Formula	Space group	System	Functional	Remark	Result	lab value
cubic NNb	-	-	DFT (PBEsol)	-	mean density of states in a window of roughly ±0.2 eV centred on E_F 0.501 states/eV per atom; avg. Fermi velocity v_F 8.273 10⁵ m/s; arithmetic mean of the Voigt and Reuss shear moduli 138.7 GPa; aggregate Young's modulus Y (VRH) 365.3 GPa; elastic stiffness coefficient c11 705.4 GPa; elastic stiffness coefficient c12 147.2 GPa	shear modulus 165 GPa (Voigt average of elastic constants measured by neutron scattering), Young's modulus 400 GPa (sound velocity), C11 608 GPa (295 K, neutron scattering), C12 134 GPa (295 K, neutron scattering)
BSi₂V	R3m	-	r2SCAN+rVV10	-	mean density of states in a window of roughly ±0.2 eV centred on E_F 0.418 states/eV per atom; avg. Fermi velocity v_F 4.951 10⁵ m/s	-
MnP-type AsFe	-	-2.4% biaxial strain in the (010) plane	DFT (LDA)	doubtful	mean density of states in a window of roughly ±0.2 eV centred on E_F 1.019 states/eV per atom	-
CsOSeTi	Pmm2	-	DFT (LDA)	doubtful	mean density of states in a window of roughly ±0.2 eV centred on E_F 0.693 states/eV per atom; spin polarization near the Fermi level 35.75 %	-
TaNbAl₆ intermetallic	P-6m2	-	DFT (PBEsol)	-	mean density of states in a window of roughly ±0.2 eV centred on E_F 0.477 states/eV per atom	-
Mn2PCl	P3m1	spins ferromagnetic	RPBE+U	-	mean density of states in a window of roughly ±0.2 eV centred on E_F 0.432 states/eV per atom; avg. Fermi velocity v_F 3.044 10⁵ m/s; spin polarization near the Fermi level -60.36 %; max. atomic spin moment m_s 4.280 μB	-
CaCu5-type Cu₅Y	-	-0.5% biaxial strain in the (0001) plane	DFT (PBEsol)	doubtful: the average over energy may be far from the value at the Fermi level itself, and can even change the other way	mean density of states in a window of roughly ±0.2 eV centred on E_F 0.545 states/eV per atom	-
tantalum gallium phosphide (TaGaP)	P-62m	-	DFT (PBE)	-	mean density of states in a window of roughly ±0.2 eV centred on E_F 0.461 states/eV per atom	-
GaIn₂S₃Se	P3m1	at 3 GPa	PBE+D3(BJ)	-	mean density of states in a window of roughly ±0.2 eV centred on E_F 0.442 states/eV per atom	-
hafnium tungsten titanium silicide (HfW₂TiSi₄)	Pm	-	DFT (r2SCAN)	-	mean density of states in a window of roughly ±0.2 eV centred on E_F 0.284 states/eV per atom	-
MnCoPt₆ intermetallic	R-3m	-	DFT (PBE)	-	mean density of states in a window of roughly ±0.2 eV centred on E_F 1.234 states/eV per atom; spin polarization near the Fermi level -23.71 %; max. atomic spin moment m_s 3.839 μB	-
potassium manganese phosphide (KMnP)	P4/nmm	at 2 GPa	DFT (PBE)	not the ground state	mean density of states in a window of roughly ±0.2 eV centred on E_F 0.720 states/eV per atom; spin polarization near the Fermi level -31.30 %; max. atomic spin moment m_s 1.721 μB	KMnP (P4/nmm) at ambient pressure: ordered moment 3.96 μB (powder, for Mn, 12 K, neutron diffraction)
L12 MnNi₃	-	-	LAK	-	mean density of states in a window of roughly ±0.2 eV centred on E_F 0.364 states/eV per atom; avg. Fermi velocity v_F 4.977 10⁵ m/s; spin polarization near the Fermi level -29.18 %; max. atomic spin moment m_s 3.583 μB	ordered moment 3.18 μB (powder, for Mn, ordered, W = 0.905, neutron diffraction)
WMoCo₆ intermetallic	P-6m2	at 5 GPa	DFT (PBE)	-	mean density of states in a window of roughly ±0.2 eV centred on E_F 0.703 states/eV per atom; spin polarization near the Fermi level -13.13 %; max. atomic spin moment m_s 0.372 μB	-
NiCu₃ intermetallic	R-3m	-1% biaxial strain in the (0001) plane	DFT (PBE)	-	mean density of states in a window of roughly ±0.2 eV centred on E_F 0.526 states/eV per atom; avg. Fermi velocity v_F 5.374 10⁵ m/s; E_strain 2.998 meV per atom	-
TiMoN2	P-6m2	+0.5% uniaxial strain along [0001]	DFT (PBE)	-	mean density of states in a window of roughly ±0.2 eV centred on E_F 0.471 states/eV per atom; E_strain 0.420 meV per atom; axial stress under uniaxial loading (tensile positive) 2.960 GPa	-
hcp Pt	P6₃/mmc	-	DFT (PBE)	-	mean density of states in a window of roughly ±0.2 eV centred on E_F 1.966 states/eV per atom; avg. Fermi velocity v_F 3.605 10⁵ m/s	-
Mn5Co4Pd	P4/mmm	-	DFT (PBEsol)	-	mean density of states in a window of roughly ±0.2 eV centred on E_F 0.772 states/eV per atom; spin polarization near the Fermi level 67.49 %; max. atomic spin moment m_s 3.383 μB	-
ilmenite FeO₃Ti	R-3	-	PBE+rVV10L	-	mean density of states in a window of roughly ±0.2 eV centred on E_F 0.441 states/eV per atom; spin polarization near the Fermi level -100 %; max. atomic spin moment m_s 3.580 μB	ordered moment 4 μB (for Fe, approximate, neutron diffraction)
zirconium tungsten selenide (ZrWSe₄)	P4/mmm	-	DFT (PBE)	-	mean density of states in a window of roughly ±0.2 eV centred on E_F 0.936 states/eV per atom	-
CuIn₄ intermetallic	C2/m	at 3 GPa	RPBE	-	mean density of states in a window of roughly ±0.2 eV centred on E_F 0.418 states/eV per atom	-
BrPTi	-	sheet, +3% uniaxial strain in its plane, at right angles to a shortest lattice vector, other dimensions held	optB88-vdW	doubtful	mean density of states in a window of roughly ±0.2 eV centred on E_F 0.152 states/eV per atom	-
niobium telluride (NbTe₂)	-	sheet	revPBE	-	mean density of states in a window of roughly ±0.2 eV centred on E_F 0.753 states/eV per atom	-
Sb	P6₃/mmc	-	DFT (PBEsol)	-	mean density of states in a window of roughly ±0.2 eV centred on E_F 0.664 states/eV per atom; avg. Fermi velocity v_F 11.22 10⁵ m/s	-